crystal; symmetry; case; functional; remark; result; observed
4H-SiC; P63mc; started as P63mc (form 2); GFN1-xTB (tight binding); -; relative energy vs. the R3m polymorph 9.05 meV/atom; -
trigonal NiCo₂Si₆; P3̄m1, #164; under 6 GPa pressure; DFT (LDA); -; electronic density of states near the Fermi level (within about 0.2 eV) 0.210 states/eV per atom; -
Cr2AlO4; I41/amd; -; DFT-PBE; -; "mass density 4.528 g/cm3; average nearest-neighbor distance ⟨dNN⟩ 1.881 Å; lattice parameter a 5.912 Å; c 8.182 Å; mean Cr-site bond distance (CN = 6) 2.067 Å"; -
CdO; P42/mnm; -; r²SCAN+D4; -; average volume per atom 17.0 Å³ per atom; CdO (Fm-3m): volume = 12.95 Å³/atom (diffraction)
zinc-blende BP; F-43m; -; HSE06@PBE; -; calculated lowest direct bandgap 4.324 eV; BP (F-43m): smallest direct gap = 4.25 eV (film, photo- and electroreflectance)
trigonal Al₃NP₂; P3m1, #156; -1.5% equibiaxial strain in (0001); DFT-PBE; "doubtful: the smearing may have much effect on the result; without LO-TO splitting"; top zone-centre optical mode 656 cm^-1; -
CdHgSSe; P3m1; -3% biaxial strain in the (0001) plane; DFT-PBEsol; -; "strain-induced change in total energy 14.12 meV/atom; mean in-plane stress σ∥ (positive = tensile) -2.728 GPa"; -
monoclinic ordered Sc₀.₆In₀.₂Al₀.₂N; Cm, #8; same cell size and shape as Sc₃GaAlN₅; HSE03; -; calculated band gap 1.77 eV; -